{"compound": "HfAg5", "space_group": "No. 216", "system": "at 10 GPa", "method": "PW91", "average DOS within approximately ±0.2 eV of the Fermi level [states/eV per atom]": 0.596}
{"compound": "FePt (iron platinum)", "space_group": "No. 221", "experimental value": "FePt (P4/mmm): ordered moment = 2.8 μB (for Fe)", "method": "rev-vdW-DF2", "remark": "not the ground state", "average DOS within approximately ±0.2 eV of the Fermi level [states/eV per atom]": 1.390, "average Fermi velocity [10⁵ m/s]": 3.048, "spin polarization near the Fermi level [%]": -82.53, "maximum local spin moment [μ_B]": 2.959}
{"compound": "Fe2Ge", "space_group": "No. 194", "method": "BLYP", "average DOS within approximately ±0.2 eV of the Fermi level [states/eV per atom]": 0.973, "spin polarization near the Fermi level [%]": -40.91, "maximum local spin moment [μ_B]": 2.245}
{"compound": "La2RuAlO6", "space_group": "P4/mmm", "system": "at 6 GPa", "method": "DFT (PBEsol)", "average DOS within approximately ±0.2 eV of the Fermi level [states/eV per atom]": 0.341, "spin polarization near the Fermi level [%]": -5.13, "maximum local spin moment [μ_B]": 0.115}
{"compound": "AgPd2Ge", "space_group": "No. 225", "system": "on the lattice of LiPd2Ge", "method": "r2SCAN meta-GGA", "average DOS within approximately ±0.2 eV of the Fermi level [states/eV per atom]": 0.353, "average Fermi velocity [10⁵ m/s]": 9.433}
{"compound": "MgLuIn3Tl3", "space_group": "No. 115", "system": "+1% biaxial strain in the (001) plane, other dimensions held", "method": "r2SCAN meta-GGA", "average DOS within approximately ±0.2 eV of the Fermi level [states/eV per atom]": 0.498}
{"compound": "TiSe2 (titanium(IV) selenide)", "system": "ultrathin sheet", "method": "DFT (PBEsol)", "average DOS within approximately ±0.2 eV of the Fermi level [states/eV per atom]": 0.310, "mean in-plane stiffness (2D Young's modulus) [N/m]": 61.53}
{"compound": "Ba3Ca", "space_group": "Fm-3m", "method": "DFT (PBE)", "average DOS within approximately ±0.2 eV of the Fermi level [states/eV per atom]": 1.651, "energy per atom referenced to the P63/mmc structure [meV/atom]": -4.26}
{"compound": "MoW", "space_group": "No. 35", "system": "on the lattice of TaW", "method": "DFT (PBEsol)", "average DOS within approximately ±0.2 eV of the Fermi level [states/eV per atom]": 0.566}
{"compound": "B2 nickel monoaluminide", "system": "+2% uniaxial strain along [110], other dimensions held", "method": "DFT (PBEsol)", "average DOS within approximately ±0.2 eV of the Fermi level [states/eV per atom]": 0.417, "average Fermi velocity [10⁵ m/s]": 7.014, "strain energy [meV/atom]": 4.610, "σ (uniaxial, tension positive) [GPa]": 6.133}
{"compound": "V6SbN2", "space_group": "No. 149", "method": "r2SCAN meta-GGA", "average DOS within approximately ±0.2 eV of the Fermi level [states/eV per atom]": 0.795}
{"compound": "Pt2In3Ga", "space_group": "P-4m2", "system": "-1% uniaxial strain along [100]", "method": "DFT (PBE)", "average DOS within approximately ±0.2 eV of the Fermi level [states/eV per atom]": 0.410, "strain energy [meV/atom]": 0.447, "σ (uniaxial, tension positive) [GPa]": -0.681}
{"compound": "CrB-type CuZr", "system": "+3% biaxial strain in the (100) plane", "method": "DFT (PBEsol)", "average DOS within approximately ±0.2 eV of the Fermi level [states/eV per atom]": 1.040, "average Fermi velocity [10⁵ m/s]": 2.347, "strain energy [meV/atom]": 16.66, "average of the two in-plane principal stresses (tension taken as positive) [GPa]": 4.869}
{"compound": "FeCo2Ni", "space_group": "No. 25", "method": "LDA (VWN)", "average DOS within approximately ±0.2 eV of the Fermi level [states/eV per atom]": 1.063, "average Fermi velocity [10⁵ m/s]": 2.378, "spin polarization near the Fermi level [%]": -43.19, "maximum local spin moment [μ_B]": 2.310}
{"compound": "SrCuMnAs2", "space_group": "I-4m2", "method": "DFT (PBEsol)", "average DOS within approximately ±0.2 eV of the Fermi level [states/eV per atom]": 0.405, "spin polarization near the Fermi level [%]": 11.93, "maximum local spin moment [μ_B]": 3.267}
{"compound": "Sr2CdInBi4", "space_group": "No. 119", "method": "DFT (PBEsol)", "average DOS within approximately ±0.2 eV of the Fermi level [states/eV per atom]": 0.291}
{"compound": "GaCu2Zn", "space_group": "No. 123", "method": "DFT (PBE)", "average DOS within approximately ±0.2 eV of the Fermi level [states/eV per atom]": 0.254, "average Fermi velocity [10⁵ m/s]": 11.46, "polycrystalline shear modulus in the Voigt-Reuss-Hill approximation [GPa]": 26.45, "Young's modulus E in the Hill approximation [GPa]": 73.36, "single-crystal elastic constant C11 [GPa]": 164.4, "single-crystal elastic constant C12 [GPa]": 54.74}
{"compound": "BaMgTa2N4", "space_group": "No. 119", "method": "DFT (PBE)", "average DOS within approximately ±0.2 eV of the Fermi level [states/eV per atom]": 0.338}
{"compound": "TiGe", "space_group": "No. 194", "system": "started as P63/mmc", "method": "DFT (PBEsol)", "average DOS within approximately ±0.2 eV of the Fermi level [states/eV per atom]": 0.262, "average Fermi velocity [10⁵ m/s]": 3.352}
{"compound": "CsCl-type AgGd", "method": "DFT (PBEsol)", "remark": "doubtful", "average DOS within approximately ±0.2 eV of the Fermi level [states/eV per atom]": 0.964, "spin polarization near the Fermi level [%]": -2.38}
{"compound": "B1 hafnium(IV) carbide", "system": "+1% uniaxial strain along [001]", "method": "PBE+SOC", "average DOS within approximately ±0.2 eV of the Fermi level [states/eV per atom]": 0.134}
{"compound": "rock-salt yttrium(III) phosphide", "space_group": "No. 225", "method": "DFT-LDA", "average DOS within approximately ±0.2 eV of the Fermi level [states/eV per atom]": 0.117}
{"compound": "Au4Cu", "space_group": "No. 166", "method": "RPBE", "average DOS within approximately ±0.2 eV of the Fermi level [states/eV per atom]": 0.298}
{"compound": "rock-salt ZrN", "space_group": "Fm-3m", "experimental value": "shear modulus = 157 GPa (cubic rocksalt), Young's modulus = 510 GPa (fcc), C11 = 471 GPa (295 K, neutron scattering), C12 = 88 GPa (rock salt)", "method": "vdW-DF-cx", "average DOS within approximately ±0.2 eV of the Fermi level [states/eV per atom]": 0.324, "average Fermi velocity [10⁵ m/s]": 10.50, "polycrystalline shear modulus in the Voigt-Reuss-Hill approximation [GPa]": 157.6, "Young's modulus E in the Hill approximation [GPa]": 396.1, "single-crystal elastic constant C11 [GPa]": 589.0, "single-crystal elastic constant C12 [GPa]": 112.8}
{"compound": "MoRu", "space_group": "P-6m2", "method": "DFT (PBEsol)", "average DOS within approximately ±0.2 eV of the Fermi level [states/eV per atom]": 0.897, "average Fermi velocity [10⁵ m/s]": 5.089}
{"compound": "CoAg2Al", "space_group": "No. 156", "system": "at 5 GPa", "method": "LDA (VWN)", "average DOS within approximately ±0.2 eV of the Fermi level [states/eV per atom]": 0.644, "average Fermi velocity [10⁵ m/s]": 4.004}
{"compound": "RuNi2Si6", "space_group": "No. 164", "method": "DFT (PBE)", "average DOS within approximately ±0.2 eV of the Fermi level [states/eV per atom]": 0.268}
{"compound": "NaSrNbBiO6", "space_group": "No. 216", "system": "on the lattice of NaBaNbBiO6", "method": "r2SCAN meta-GGA", "average DOS within approximately ±0.2 eV of the Fermi level [states/eV per atom]": 0.171}
{"compound": "AuSbTeSe", "space_group": "No. 160", "method": "LAK", "average DOS within approximately ±0.2 eV of the Fermi level [states/eV per atom]": 0.312}
{"compound": "RhCu3", "space_group": "No. 67", "method": "DFT (PBE)", "average DOS within approximately ±0.2 eV of the Fermi level [states/eV per atom]": 0.740}
{"compound": "SrPbNb2O6", "space_group": "No. 121", "method": "r²SCAN+rVV10", "average DOS within approximately ±0.2 eV of the Fermi level [states/eV per atom]": 0.334}
{"compound": "WTi3Si4", "space_group": "No. 25", "system": "at 8 GPa", "method": "DFT (PBEsol)", "average DOS within approximately ±0.2 eV of the Fermi level [states/eV per atom]": 0.471}